crystal, space group, case, theory, remark, result, expt.
orthorhombic SiSe₂, No. 72, -, r²SCAN+rVV10, -, theoretical band gap 2.0 eV, SiSe2 (phase not stated): band gap = 2.4 eV
tetragonal ErAu₂, No. 139, -, PBE0, -, volume 20 Å³/atom, volume = 19.94 Å³/atom (diffraction)
altaite (PbTe), -, geometry from r2SCAN plus rVV10 nonlocal correlation, mTASK, -, theoretical least direct gap 1.78 eV, "smallest direct gap = 0.32 eV (rocksalt, 300 K)"
ilmenite FeTiO₃, No. 148, -, r²SCAN+rVV10, -, lattice constant a 5.074 Å; lattice constant c 13.700 Å, "a = 5.09, c = 14.07 Å (ilmenite)"
La4Ni3O10, Cmce, -, hybrid DFT (HSE06), -, theoretical band gap 0.0 eV, -
monoclinic BaGa₄Se₇, No. 7, geometry from r2SCAN plus rVV10 nonlocal correlation, DD-RSH-CAM with spin-orbit coupling, -, theoretical band gap 3.0 eV, band gap = 2.64 eV
delafossite CuAlO₂, No. 166, -, DFT (LDA), "of the electrons alone, at long wavelengths", refractive index 2.39; birefringence 0.372, -
Ba3Sr2Ti5O15, C2/m, on the r2SCAN structure, "r²SCAN with independent particles and HSE06's gap, at 589 nm", -, refractive index 2.37; birefringence 0.00226, "Ba0.6Sr0.4TiO3 (alloy, Pm-3m): refractive index = 2.2 (film, at 790 nm)"
orthorhombic BaCoF₄, No. 36, -, BLYP, -, formation energy -3.0 eV/atom, -
Ni3Sn4, C2/m, -, r²SCANh, -, formation energy -0.2 eV/atom, formation enthalpy = -168 kJ/mol
tetragonal Na₂ZnGe₂Se₆, No. 140, -, optB88-vdW, -, volume 26 Å³/atom, "volume = 25.62 Å³/atom (293 K, diffraction)"
Eu3S4, I-43d, -, r²SCAN+D3, -, lattice constant a 8.522 Å, a = 8.537 Å (Th3P4 type)